DFT results

TiTaC₂ (space group P4/mmm, No. 123); DFT-PBEsol; density of states within about 0.2 eV of the Fermi level 0.295 states/eV per atom; mean Fermi velocity 6.971 10⁵ m/s; Drude plasma energy (mean over directions) 6.273 eV; Drude plasma energy (in the basal plane) 6.273 eV; Drude plasma energy (along c) 6.272 eV; resistivity times mean free path, ρλ (mean over directions) 9.327 10⁻¹⁶ Ω m²
rock-salt yttrium monosulphide, -0.8% isotropic strain within the (001) plane; DFT-r2SCAN; density of states within about 0.2 eV of the Fermi level 0.430 states/eV per atom; mean Fermi velocity 9.121 10⁵ m/s; Drude plasma energy (mean over directions) 6.967 eV; Drude plasma energy (in the basal plane) 7.000 eV; Drude plasma energy (along c) 6.902 eV; resistivity times mean free path, ρλ (mean over directions) 9.947 10⁻¹⁶ Ω m²
L12 YPt₃; DFT-r2SCAN (remark: doubtful); density of states within about 0.2 eV of the Fermi level 0.673 states/eV per atom
CuAl₃ (space group I4/mmm, No. 139); DFT-PBEsol; density of states within about 0.2 eV of the Fermi level 0.343 states/eV per atom; mean Fermi velocity 12.68 10⁵ m/s; Drude plasma energy (mean over directions) 10.43 eV; Drude plasma energy (in the basal plane) 10.61 eV; Drude plasma energy (along c) 10.07 eV; resistivity times mean free path, ρλ (mean over directions) 6.178 10⁻¹⁶ Ω m²
L12 ZrIr₃ (space group Pm-3m, No. 221), +3% isotropic strain within the (001) plane; DFT-PBEsol; density of states within about 0.2 eV of the Fermi level 0.687 states/eV per atom; mean Fermi velocity 5.238 10⁵ m/s; Drude plasma energy (mean over directions) 6.164 eV; Drude plasma energy (in the basal plane) 6.050 eV; Drude plasma energy (along c) 6.388 eV; resistivity times mean free path, ρλ (mean over directions) 7.839 10⁻¹⁶ Ω m²
CsCl-type HfRu; AM05; density of states within about 0.2 eV of the Fermi level 0.225 states/eV per atom; mean Fermi velocity 7.369 10⁵ m/s
hcp Re (space group P63/mmc), -2.4% biaxial strain in the (0001) plane; DFT-PBE; density of states within about 0.2 eV of the Fermi level 0.750 states/eV per atom; mean Fermi velocity 5.695 10⁵ m/s; energy relative to the unstrained cell 43.00 meV/atom; mean in-plane stress, positive in tension -20.28 GPa
Ti2CuAl (space group P4/mmm); DFT-PBE; density of states within about 0.2 eV of the Fermi level 0.924 states/eV per atom; mean Fermi velocity 2.572 10⁵ m/s
Cr3Si-type Mo₃Al; BLYP; density of states within about 0.2 eV of the Fermi level 0.490 states/eV per atom
WRu₂Pt (space group Fm-3m, No. 225); WC; density of states within about 0.2 eV of the Fermi level 1.036 states/eV per atom; mean Fermi velocity 3.842 10⁵ m/s
CoNiSi2 (space group P4/mmm); DFT (LDA); density of states within about 0.2 eV of the Fermi level 0.506 states/eV per atom; mean Fermi velocity 4.225 10⁵ m/s
RhIrAl2 (space group P4/mmm); DFT-PBE; density of states within about 0.2 eV of the Fermi level 0.300 states/eV per atom; mean Fermi velocity 4.390 10⁵ m/s; shear modulus (Hill average) 95.70 GPa; Young's modulus (Hill average) 249.7 GPa; elastic constant C11 309.4 GPa; elastic constant C12 161.2 GPa
tetragonal YC2 (space group I4/mmm), -2% uniaxial strain along [001]; PW91; density of states within about 0.2 eV of the Fermi level 0.250 states/eV per atom; mean Fermi velocity 9.495 10⁵ m/s; energy relative to the unstrained cell 8.757 meV/atom; uniaxial stress, positive in tension -10.45 GPa
W₇Ta (space group P-4m2, No. 115); DFT-PBE; density of states within about 0.2 eV of the Fermi level 0.439 states/eV per atom
Zr₂Ni (space group I4/mcm, No. 140), +2.4% strain along the [100] axis, no transverse cell relaxation; DFT-PBEsol; density of states within about 0.2 eV of the Fermi level 1.069 states/eV per atom; Drude plasma energy (mean over directions) 3.249 eV; resistivity times mean free path, ρλ (mean over directions) 12.56 10⁻¹⁶ Ω m²; energy relative to the unstrained cell 5.613 meV/atom; uniaxial stress, positive in tension 3.993 GPa
gamma''-NbNi₃ (space group I4/mmm, No. 139); DFT (LDA); density of states within about 0.2 eV of the Fermi level 0.399 states/eV per atom; mean Fermi velocity 4.188 10⁵ m/s
face-centered cubic iridium, +1.5% isotropic strain within the (001) plane; DFT-r2SCAN; density of states within about 0.2 eV of the Fermi level 0.906 states/eV per atom; mean Fermi velocity 7.933 10⁵ m/s; Drude plasma energy (mean over directions) 10.59 eV; Drude plasma energy (in the basal plane) 10.66 eV; Drude plasma energy (along c) 10.46 eV; resistivity times mean free path, ρλ (mean over directions) 3.785 10⁻¹⁶ Ω m²; vs measured: Ir (Fm-3m): product of resistivity and mean free path 3.8 10⁻¹⁶ Ω m² (film, 295 K, by Fuchs' model, Fuchs-Sondheimer fit of resistivity against thickness)
CaF2-type nickel disilicide, 15 GPa; DFT-PBE; density of states within about 0.2 eV of the Fermi level 0.288 states/eV per atom; mean Fermi velocity 6.254 10⁵ m/s
AgIn (space group P3m1, No. 156); DFT-PBEsol (remark: doubtful); density of states within about 0.2 eV of the Fermi level 0.322 states/eV per atom; mean Fermi velocity 10.19 10⁵ m/s
Nb (columbium) (space group Im-3m, No. 229), -0.75% isotropic strain within the (001) plane; optB86b-vdW; density of states within about 0.2 eV of the Fermi level 1.494 states/eV per atom; mean Fermi velocity 5.674 10⁵ m/s; Drude plasma energy (mean over directions) 9.441 eV; Drude plasma energy (in the basal plane) 9.477 eV; Drude plasma energy (along c) 9.367 eV; resistivity times mean free path, ρλ (mean over directions) 3.818 10⁻¹⁶ Ω m²; vs measured: unstrained Nb (Im-3m): plasma energy 7.91 eV (from infrared Drude fit, optical), product of resistivity and mean free path 3.7 10⁻¹⁶ Ω m² (the empirical constant of Goodman and Kuhn)
Ba2N (space group R-3m), +1.2% biaxial strain in the (0001) plane; r2SCAN+D4; density of states within about 0.2 eV of the Fermi level 0.491 states/eV per atom; mean Fermi velocity 3.281 10⁵ m/s
RuCoSi₂ (space group P4/mmm, No. 123); DFT-PBEsol; density of states within about 0.2 eV of the Fermi level 0.457 states/eV per atom; mean Fermi velocity 3.894 10⁵ m/s; shear modulus (Hill average) 89.19 GPa; Young's modulus (Hill average) 239.6 GPa; elastic constant C11 391.0 GPa; elastic constant C12 203.7 GPa
hcp yttrium (space group P6₃/mmc, No. 194), (11-20) in-plane biaxial strain of +1.5%, no out-of-plane cell relaxation; DFT-r2SCAN; density of states within about 0.2 eV of the Fermi level 1.929 states/eV per atom; mean Fermi velocity 2.713 10⁵ m/s; energy relative to the unstrained cell 4.475 meV/atom; mean in-plane stress, positive in tension 1.385 GPa
B2 cobalt monoaluminide (space group Pm-3m, No. 221); AM05; density of states within about 0.2 eV of the Fermi level 0.418 states/eV per atom; mean Fermi velocity 3.285 10⁵ m/s; Drude plasma energy (mean over directions) 4.061 eV; resistivity times mean free path, ρλ (mean over directions) 16.80 10⁻¹⁶ Ω m²